Calculated properties

| compound | space group | system | measured | method | remark | result |
|---|---|---|---|---|---|---|
| NiZr₄P | P4/mcc | - | - | r2SCAN | - | density 6.78 g/cm³; energy above competing phases 84 meV/atom; cohesive energy 5.83 eV/atom; states at Fermi level 0.84 per eV per atom |
| Zr6NiGa2 | P-62m | (10-11) surface | - | r2SCAN | - | surface energy 1.89 J/m2 |
| Be₅Te₃Se₂ | C2 | temperature: 300, mass of: Be, mass: 112.4 | - | Boltzmann equation in r2SCAN+rVV10, with Be's mass set to 112.4 | - | mean lattice thermal conductivity at 300 K by the Boltzmann equation in r2SCAN, with one element's mass changed 17.24 W/(m K); lattice thermal conductivity in its best direction at 300 K by the Boltzmann equation in r2SCAN, with one element's mass changed 18.11 W/(m K); lattice thermal conductivity in its worst direction at 300 K by the Boltzmann equation in r2SCAN, with one element's mass changed 16.56 W/(m K); ratio of the best direction's lattice thermal conductivity to the worst's at 300 K by the Boltzmann equation in r2SCAN, with one element's mass changed 1.09; mean lattice thermal conductivity with one isotope of each element at 300 K by the Boltzmann equation in r2SCAN, with one element's mass changed 17.43 W/(m K); mean width of the phonons, as a share of their frequency, at 300 K by the Boltzmann equation in r2SCAN, with one element's mass changed 0.68 % |
| PtAgF₆ | P1̄ | - | - | r2SCAN | - | theoretical band gap 0.33 eV |
| PtCs₂C₂ | P3̄m1 | - | - | HSE06 | - | theoretical least direct gap 2.03 eV; density 5.45 g/cm³; energy above competing phases -6 meV/atom |
| AcGaN | P4/nmm | - | - | r2SCAN+rVV10 | - | highest vibration at Γ, without the longitudinal shift 469 cm⁻¹ |
| perovskite VSrO₃ | - | - | - | r2SCAN | - | formation energy -3.04 eV/atom |
| Mo₃W | Fm3̄m | - | - | r2SCAN | - | density 12.47 g/cm³; energy above competing phases 1 meV/atom; cohesive energy 6.22 eV/atom; states at Fermi level 0.53 per eV per atom |
| Ti₄ScN₅ | C2/m | - | - | r2SCAN | - | bulk modulus 275 GPa |
| ScLaNaSbO₆ | P2₁ | - | - | HSE06 | - | theoretical band gap 5.92 eV |
| PtCuTe₄ | P2/m | - | - | r2SCAN+rVV10 | - | bulk modulus 52 GPa |
| Cu₂CaO₄ | I4₁/a | - | - | HSE06 | - | theoretical least direct gap 2.33 eV; density 5.01 g/cm³; energy above competing phases 29 meV/atom |
| TaCr2 | P63/mmc | (11-22) surface, no spin | - | r2SCAN | - | surface energy 3.52 J/m2 |
| Cr₃FeMn₂O₈ | R3̄m | temperature: 300, mass of: Mn, mass: 75.0 | - | Boltzmann equation in r2SCAN+U, with Mn's mass set to 75 | - | mean width of the phonons, as a share of their frequency, at 300 K by the Boltzmann equation in r2SCAN+U, with one element's mass changed 0.81 %; share of the lattice thermal conductivity that is tunnelling between modes at 300 K by the Boltzmann equation in r2SCAN+U, with one element's mass changed 1.29 %; share of the heat-carrying phonons' scattering that is by four-phonon collisions at 300 K by the Boltzmann equation in r2SCAN+U, with one element's mass changed 4.7 %; free path beyond which half of the heat is carried at 300 K by the Boltzmann equation in r2SCAN+U, with one element's mass changed 146.8 nm |
| SnIn₂ZnP₄ | I4̄2m | - | - | HSE06 | - | theoretical least direct gap 1.52 eV; theoretical band gap with spin-orbit coupling 1.48 eV |
| LaBaF₅ | C2/c | - | - | r2SCAN | - | bulk modulus 65 GPa |
| In₂Ba₃O₆ | I4/mmm | - | - | AMSET without the carriers' screening of phonons (r2SCAN's bands fitted to HSE06's, with spin-orbit coupling) | - | mobility of holes at 600 K by AMSET 3 cm²/(V s); peak power factor with holes at 600 K by AMSET 3.8 μW/(cm K²); Seebeck coefficient with 10¹⁹ holes per cm³ at 600 K by AMSET 428 μV/K; peak figure of merit with holes at 600 K for an assumed lattice 0.19; mobility of holes at 600 K by AMSET along the second-best axis 5 cm²/(V s); rate at which polar phonons scatter holes in the pure crystal at 600 K 549.9 per ps |
| Ba3Zn4 | Immm | - | - | r2SCAN | - | shear modulus 6 GPa; Young's modulus 16 GPa |
| ZrVO4 | P2/c | - | - | r2SCAN with independent particles and HSE06's gap, where absorption reaches 1 per μm | by direct transitions alone, 0.10 eV above the indirect gap | photon energy at which absorption reaches 1 per μm 3.02 eV |
| delafossite CuScO2 | R-3m | temperature: 300, mass of: Cu, mass: 32.0 | - | Boltzmann equation in r2SCAN, with Cu's mass set to 32 | - | share of the lattice thermal conductivity that is tunnelling between modes at 300 K by the Boltzmann equation in r2SCAN, with one element's mass changed 0.65 %; share of the heat-carrying phonons' scattering that is by four-phonon collisions at 300 K by the Boltzmann equation in r2SCAN, with one element's mass changed 16.8 %; free path beyond which half of the heat is carried at 300 K by the Boltzmann equation in r2SCAN, with one element's mass changed 122.2 nm; lattice thermal conductivity along a at 300 K by the Boltzmann equation in r2SCAN, with one element's mass changed 22.86 W/(m K); lattice thermal conductivity along b at 300 K by the Boltzmann equation in r2SCAN, with one element's mass changed 22.86 W/(m K); lattice thermal conductivity along c at 300 K by the Boltzmann equation in r2SCAN, with one element's mass changed 33.26 W/(m K) |
| In₃Sr₅ | I4/mcm | - | - | phonons alone in r2SCAN, at 300 K | - | mean free path of electrons at 300 K in r2SCAN 4.4 nm |
| Ga₄Ag₄Sr₃ | Immm | - | - | LDA | - | bulk modulus 56 GPa |
| orthorhombic yttrium indium oxide | - | - | - | HSE06 | - | formation energy -2.62 eV/atom |
| GaPtSr₂ | Amm2 | - | - | r2SCAN, with independent particles | - | film's extinction coefficient k at 248 nm 1.59; film's refractive index n at 248 nm 1.43 |
| SnNb₂B | P6₃/mmc | - | - | r2SCAN+rVV10 | - | volume 16.3 Å³/atom |
| Nb3S2 | I4/mmm | - | - | r2SCAN+rVV10 | - | magnetic moment 0.00 μB/atom |
| Sn₂SrO₃ | P2₁/c | - | - | r2SCAN+rVV10 | - | volume 19.8 Å³/atom |
| CuAg₄Br₅ | R3m | - | - | r2SCAN | - | formation energy -0.39 eV/atom |
| GaTa₂Sb₃ | P4̄m2 | - | - | r2SCAN, from the Fermi surface | - | mean plasma frequency 2.01 eV |
| CuLuSrS₃ | Cmcm | - | volume 21.15 Å³/atom (298 K, diffraction) | r2SCAN+rVV10 | - | volume 20.7 Å³/atom |
| InPd₅Se | P4/mmm | - | - | r2SCAN+rVV10 | - | spin polarisation of the current, negative for the minority spin 0.00 %; root-mean-square Fermi velocity 3.92 10⁵ m/s; lowest plasma frequency of any direction 3.30 eV; resistivity times mean free path 18.9 10⁻¹⁶ Ω m²; resistivity times mean free path, along the best axis 18.5 10⁻¹⁶ Ω m²; resistivity times mean free path, along the worst axis 19.1 10⁻¹⁶ Ω m² |
| Ga₂Mg₂Te₂S₃ | P3̄m1 | temperature: 600, bands: hse06, carriers: holes, doping: 19 | - | strained cells' stresses (r2SCAN+rVV10) | - | longitudinal modulus, as AMSET was given it 67 GPa |